compound & space group & case & method & remark & highest optical phonon frequency at Γ [cm^-1] & experiment \\
\hline
Ca3Pb6BiSb2 & C2/m & - & r2SCAN meta-GGA & without LO-TO splitting & 164 & - \\
InRaO6I & P312 & - & r2SCAN meta-GGA & without LO-TO splitting & 691 & - \\
K4SeSO6 & P3m1 & -3% (0001) biaxial strain, out-of-plane dimension fixed & r2SCAN meta-GGA & without LO-TO splitting & 984 & - \\
AlMo2C & R-3m & same cell size and shape as Ti2AlC & HSE06 hybrid DFT & without LO-TO splitting & 639 & - \\
KAuSe2 & P4/mbm & -2% biaxial strain in the (100) plane & HISS & without LO-TO splitting & 250 & unstrained KAuSe2 (P4/mbm): highest zone-centre phonon = 231 cm⁻¹ (far-infrared absorption) \\
AlRh2Cu & Fm-3m & - & HSE06 hybrid DFT & without LO-TO splitting & 301 & - \\
Mn4BeSe2Te3 & Cm & - & HSE06 hybrid DFT & not the ground state; without LO-TO splitting & 464 & - \\
ordered Rb0.5K0.5CdSb & P-3m1 & - & BEEF-vdW & without LO-TO splitting & 143 & - \\
Al5InN6 & R3 & - & PET-OMAD-S (machine-learned potential) & without LO-TO splitting & 734 & - \\
Ta2ZrCN2 & I4mm & - & PET-MAD-S 1.6 (machine-learned potential) & without LO-TO splitting & 662 & - \\
Ag2LaBaSb2 & P-3m1 & - & PET-MAD-S 1.6 (machine-learned potential) & without LO-TO splitting & 150 & - \\
2H-SiC & P63mc & applied [11-20]–[1-100] shear of +2.4% & PET-OMAD-S (machine-learned potential) & without LO-TO splitting & 841 & unstrained SiC (3-layer polytype, F-43m): highest zone-centre phonon = 795 cm⁻¹ (Raman) \\
AlZnMgCa & F-43m & 1.5 GPa & HSE06 hybrid DFT & without LO-TO splitting & 265 & - \\
RbB2NbO6 & R-3 & - & DFT (PBEsol) & without LO-TO splitting & 1209 & - \\
Ag2HgPbTe4 & I-42m & - & SevenNet-l3i5 (machine-learned potential) & without LO-TO splitting & 130 & - \\
MoKCs2I6 & Fm-3m & - & HSE06 hybrid DFT & without LO-TO splitting & 188 & - \\
8H-ZnS & P63mc & (10-10) biaxial strain, ε = -2.4% & Stillinger-Weber (force field) & without LO-TO splitting & 481 & unstrained ZnS (F-43m): highest zone-centre phonon = 278 cm⁻¹ (at 16 K, by Raman scattering) \\
wurtzite-derived Zn2PN3 & - & (010) biaxial strain, ε = +1% & DFT (PBEsol) & without LO-TO splitting & 959 & - \\
ordered PbSi0.5Ge1.5 & Cm & - & DFT (PBEsol) & without LO-TO splitting & 359 & - \\
Ag3RbS2 & P-4m2 & at 0.5 GPa & HSE06 hybrid DFT & without LO-TO splitting & 235 & - \\
Ti2CuAs3 & P-4m2 & same cell size and shape as CuHf2As3 & r2SCAN meta-GGA & without LO-TO splitting & 234 & - \\
AuPt2Mg3 & P4/mmm & +1.5% (110) biaxial strain, out-of-plane dimension fixed & DFT (PBEsol) & without LO-TO splitting & 302 & - \\
MAX-phase GaMn2C & - & - & DFT (PBEsol) & without LO-TO splitting & 655 & - \\
GaPOS3 & P1 & - & r2SCAN meta-GGA & without LO-TO splitting & 978 & - \\
GaMg2Si & Amm2 & -0.75% uniaxial deformation along [100] & HSE06 hybrid DFT & without LO-TO splitting & 344 & - \\
PtBaSeO6 & P312 & - & PET-OMat-S (machine-learned potential) & without LO-TO splitting & 658 & - \\
KBC & P-6m2 & - & r2SCAN meta-GGA & without LO-TO splitting & 997 & - \\
AlZnBO4 & I-4 & - & SevenNet-0 (machine-learned potential) & without LO-TO splitting & 905 & - \\
ReTaS2Se2 & P3m1 & - & r2SCAN+D3(BJ) & without LO-TO splitting & 388 & - \\
TiNiCuAl & F-43m & - & optB86b-vdW & without LO-TO splitting & 305 & - \\
CsI2 & C2/m & - & PBE0 & without LO-TO splitting & 173 & - \\
Al9Mo2Ti & Fmmm & - & DFT (PBEsol) & without LO-TO splitting & 406 & - \\